GeBiSbTe4, isolated sheet, biaxial strain ε∥ = +2.4% by HSE06 -> computed band gap 0.43 eV
hexagonal InGaS3 (space group P61) by HSE06 -> computed band gap 3.24 eV; vs observed: band gap 2.73 eV (imaging spectroscopic ellipsometry)
trigonal Pb2Zn2SeTe3 (space group P3m1) by GLLB-SC -> computed band gap 1.40 eV
Ga5As2Sb3 (space group I-4m2), +0.8% uniaxial strain along [110] by GW (G0W0@r2SCAN) -> computed band gap 0.91 eV